With DFT-r2SCAN, we obtain for monoclinic Ba2GeS2Se2 [P2_1/m, #11] an average volume per atom of 29.7 Å³ per atom.
Calculations on delta′-NbN [P63/mmc] with DFT-PBEsol yield an average volume per atom of 10.4 Å³ per atom. When NbN (P63/mmc) is measured, the volume is 10.55 Å³/atom (diffraction).
Calculations on cubic La2CdSi [Fm-3m, #225] with MACE-MPA-0 (machine-learned potential) yield an average volume per atom of 27.6 Å³ per atom.
With DFT-PBEsol, we obtain for In3Ga2P3Sb2 [R3m] (+2% uniaxial strain along [1-100]) an average volume per atom of 26.9 Å³ per atom.
With HSE06+D3(BJ), we obtain for Sb2S2Te [Cm] an average volume per atom of 25.2 Å³ per atom.
With EAM (force field), we obtain for AgCu5 [P4/mmm] (at 20 GPa) an average volume per atom of 11.4 Å³ per atom.
With MACE-MPA-0 (machine-learned potential), we obtain for monoclinic SrNiSi2 [C2/m, #12] an average volume per atom of 19.1 Å³ per atom.
Calculations on trigonal In2Ga4PSb5 [P3m1, #156] with DFT-PBEsol yield an average volume per atom of 29.0 Å³ per atom.
With PET-OMat-S (machine-learned potential), we obtain for trigonal Cd3ZnS4 [P3m1, #156] an average volume per atom of 24.7 Å³ per atom.
Calculations on tetragonal Pd2CuSn [I4/mmm, #139] (ε_biax = -4.5% in the (010) plane) with TM yield an average volume per atom of 14.8 Å³ per atom.
Calculations on monoclinic SnPdTe3S [Cm, #8] with HSE06+D3(BJ) (remark: doubtful) yield an average volume per atom of 23.7 Å³ per atom.
Calculations on monoclinic In3Bi2 [C2/m, #12] with DFT-PBEsol yield an average volume per atom of 31.4 Å³ per atom.